DFT results

When rock salt sodium bromide in Fm-3m, No. 225 (+2.4% isotropic strain within the (001) plane) is calculated with r2SCAN+rVV10 (remark: without LO-TO splitting), the highest Γ-point phonon frequency is 147 1/cm. In the lab, NaBr (Fm-3m) shows a highest zone-centre phonon of 135 cm⁻¹ (film, far-infrared transmission).